A neutral Ir vacancy defect (Vac_Ir) (next to 3 Bi and 6 Y) in YIrBi (P31m) (27-atom supercell, elemental reference states) was studied in DFT (PBEsol), where its defect formation energy equals 0.3 eV. Within DFT (PBEsol), a PdNiCu₄(101) slab (P4/mmm) (t_film = 10.2 Å) is found to have a surface energy of 2.1 J/m2. The (010) surface of MgF2 (Pbcn) (5.6 Å film) was studied in GW (G0W0 from PBEsol) (remark: doubtful), where its calculated smallest direct gap equals 11.36 eV. In experiments on bulk MgF2 (P42/mnm), the band gap is 12.2 eV. A C dopant on a N site (C_N) (site 3 of 6) in ZrTiN₂ (P4mm) (substituted fraction x = 1/24) was studied in DFT (PBEsol), where its density of states within about 0.4 eV of the Fermi level equals 0.389 states/eV per atom. Within rMS-RPBEl, a neutral Pt vacancy defect (Vac_Pt) (next to 7 Mg, 1 Mn and 4 Pt) in Mg₅MnPt₆ (Immm) (24-atom supercell, elemental reference states) (remark: doubtful: it includes the strain energy of another functional's geometry) is found to have a defect formation energy of 2.0 eV. Within r2SCAN meta-GGA, SrNa₂SeS (C2/m) is found to have an energy of formation of -1.7 eV/atom. Within optB88-vdW, a neutral O interstitial in Re2SeTe3 (P-1) (36-atom cell) is found to have a calculated widest gap near the Fermi level of 0.549 eV and a calculated gap between filled and empty levels of 0.549 eV. an In₂GaTe₃(110) slab (I4/mmm) (t_film = 6.1 Å) was studied in DFT (PBEsol), where its surface energy equals 0.2 J/m2. Within r2SCAN meta-GGA, Tl substituting for In in La3InO (R-3m) (1 in 7) is found to have a density of states within about 0.4 eV of the Fermi level of 0.680 states/eV per atom. a BaThSb₂(11-20) slab (R-3m) (t_film = 9.2 Å) was studied in r2SCAN+SOC, where its ionization energy equals 3.7 eV. Within r2SCAN meta-GGA, Pd substituting for Ag in Ni4AgIn (F-43m) (1 in 4) (remark: not the ground state; doubtful) is found to have a lattice constant a of 6.768 Å, a mean distance from the doped site to its 16 nearest neighbours of 2.825 Å and a change in volume per atom of -0.769 %. a BaPt₂GeBi(010) slab (P2₁/m) (t_film = 9.3 Å) was studied in r2SCAN meta-GGA, where its work function equals 3.5 eV. Within GAM, Au₃In₅Sb (Imm2) is found to have a calculated band gap of 0.0 eV. Within DD-r2SCANH, Ca₂V₂O₇ (calcium pyrovanadate) (C2/m) is found to have a calculated band gap of 6.3 eV. Measurements on Ca2V2O7 (P-1) find a band gap of 2.67 eV (powder, UV-visible absorption edge). A (110) film of Co2ZnSi (about 11 Å thick (on the ordered crystal's own axes), with Ir for the outermost Co) was studied in HSE06 hybrid DFT, where its calculated band gap equals 0.0 eV. Within DFT-LDA, the (010) surface of AgBi2O3F (P21/m) (8.9 Å film) is found to have an electron affinity of 3.4 eV.